With TASK, we obtain for a substitutional chlorine impurity at the nitrogen site in cubic Hf3N4 (on 1 of 16 sublattice sites) a calculated maximum gap around the Fermi energy of 1.992 eV and a calculated energy gap between occupied and unoccupied states of 0.000 eV. As measured, undoped Hf3N4 (cubic Th3P4 type, I-43d) has a band gap of 1.8 eV (nearly direct; spectroscopy combined with theory, soft X-ray spectroscopy). With LDA, we obtain for the (010) facet of Sc6GeSe2S3 (space group C2/m) (16.8 Å thick film) a work function of 3.40 eV. Calculations on BaRh2Zn (space group R-3m) with r2SCAN+SOC yield a density of states N(E) averaged over approximately EF ± 0.2 eV of 0.601 states/eV per atom and an average Fermi velocity of 2.437 10⁵ m/s. Calculations on Ba3Zn2Ge2 (space group Immm) with r2SCAN yield an a of 4.438 angstrom, a lattice parameter b of 4.950 angstrom, a cell parameter along the c axis of 19.75 angstrom, a D_calc of 5.266 g/cm^3, an average nearest-neighbor distance ⟨dNN⟩ of 2.956 angstrom and a mean Zn–neighbor distance (3 nearest neighbors) of 2.592 angstrom. With r2SCAN+SOC, we obtain for HfZrTa2Si2 (space group I4mm) a density of states N(E) averaged over approximately EF ± 0.2 eV of 0.445 states/eV per atom. Calculations on a substitutional platinum impurity at the tantalum site (site 3 of 3) in TaSe2 (space group P-6m2) (25% Pt doping) with LDA yield a density of states N(E) averaged over approximately EF ± 0.4 eV of 0.591 states/eV per atom. Calculations on NaFeS2O8 (space group C2/m) with PBEsol (remark: not the ground state) yield a maximum spin magnetic moment on a single atom of 3.916 μB. Calculations on the (11-20) facet of CdZn4Se2Te3 (space group R3m) (6.3 Å thick film) with HISS yield an EA of 3.31 eV. With r2SCAN+SOC, we obtain for a neutral selenium antisite on the molybdenum site (next to 6 Se) in Ta2Mo2Se7Te (space group Pm) (supercell of 24 atoms) a density of states N(E) averaged over approximately EF ± 0.4 eV of 0.455 states/eV per atom. Calculations on Sr2Sn3O8 (space group C2/m) with PBEsol yield a heat of formation of -2.19 eV atom⁻¹. With HISS, we obtain for Ta4Nb5 (space group P-3m1) a density of states N(E) averaged over approximately EF ± 0.2 eV of 1.126 states/eV per atom. Calculations on BaHBr2 (space group P2/m) with r2SCAN yield a volume per atom of 29.1 Å³ per atom. With PBEsol, we obtain for In2GaPSb2 (space group I-4m2) a bulk elastic modulus of 52 GPa. With r2SCAN, we obtain for the (11-20) facet of Ca2AuO2Br (space group R-3m) (5.7 Å thick film) an ionization potential (IP) of 4.22 eV. With mBEEF, we obtain for PbFCl-type EuOCl a density of states N(E) averaged over approximately EF ± 0.4 eV of 0.932 states/eV per atom, a spin polarization near EF of 99.84 % and a maximum spin magnetic moment on a single atom of 6.155 μB. Calculations on SnC2Si5 (space group P-42m) with r2SCAN yield a heat of formation of 0.43 eV atom⁻¹. Calculations on the (010) facet of RuIrCo3 (space group Imm2) (5.3 Å thick film) with PBEsol yield a specific surface energy of 3.23 J/m². Calculations on a neutral rhodium antisite on the indium site in Rh2InP (space group Pmmn) (32-atom supercell, elemental reference states) with HSE06 (remark: doubtful: it includes the strain energy of another functional's geometry) yield a defect formation energy of 2.42 eV. With PBEsol, we obtain for Cs4LiNi5S8 (space group P1) (middle dopant pair) (remark: doubtful: the moment doesn't fit the electron count, so bands are partly filled on this k-mesh) a net spin magnetisation per cell of 1.699 μB and a maximum spin magnetic moment on a single atom of 0.234 μB. Calculations on the (11-20) facet of Sr2NiCu3Si2 (space group P3m1) (10.2 Å thick film) with WC yield a work function of 2.86 eV. With r2SCAN, we obtain for a neutral barium vacancy defect in Ba2CuWO6 (space group I4/mmm) (30-atom supercell, elemental reference states) a defect formation energy of 9.17 eV. Calculations on rock-salt TiN (space group Fm-3m) with LDA yield a density of states N(E) averaged over approximately EF ± 0.4 eV of 0.395 states/eV per atom. Calculations on a substitutional mercury impurity at the indium site in Y5InGa2 (space group Fmmm) (on 1 of 4 sublattice sites) with PBEsol yield an energy of substitution of 0.06 eV. Calculations on the (101) facet of Ba3Lu2O6 (space group I4/mmm) (8.4 Å thick film) with HSE06 yield a specific surface energy of 0.66 J/m². Calculations on the (11-20) facet of SrHOBr (space group P63mc) (8.3 Å thick film) with MS-PBEl yield an EA of 1.30 eV. Calculations on a neutral tantalum vacancy defect (site 1 of 3) in Ta5W3 (space group P4/mmm) (supercell of 32 atoms, under tantalum-rich conditions) with PET-OMat-S (machine-learned potential) yield a defect formation energy of 5.06 eV. Calculations on Ti5O (space group C2/c) with BEEF-vdW yield a density of states N(E) averaged over approximately EF ± 0.4 eV of 0.902 states/eV per atom. Calculations on the (010) facet of CuGeO3 (space group P21/c) (13.5 Å thick film) with HISS yield a calculated energy band gap of 4.06 eV. In the lab, bulk CuGeO3 (Pmma) shows an optical gap of 3.5 eV (roughly, at an unstated temperature, from the absorption edge). With LDA, we obtain for the (10-10) facet of Ba2SrS3 (space group P-3m1) (15.2 Å thick film) (remark: doubtful: it includes the strain energy of another functional's geometry) a specific surface energy of 1.00 J/m². With r2SCAN, we obtain for a neutral carbon vacancy defect (next to 4 Hf and 2 Zr) in Hf3ZrC4 (space group Pm-3m) (32-atom supercell, elemental reference states) a defect formation energy of 1.58 eV. With HSE06, we obtain for a neutral bismuth antisite on the selenium site in ScBiSe (space group P4/nmm) (supercell of 24 atoms) a density of states N(E) averaged over approximately EF ± 0.4 eV of 0.381 states/eV per atom. Calculations on a substitutional tin impurity at the indium site (site 5 of 5) in In5Al2N3As4 (space group R3m) (on 1 of 15 sublattice sites) with SG4 yield a density of states N(E) averaged over approximately EF ± 0.4 eV of 0.084 states/eV per atom.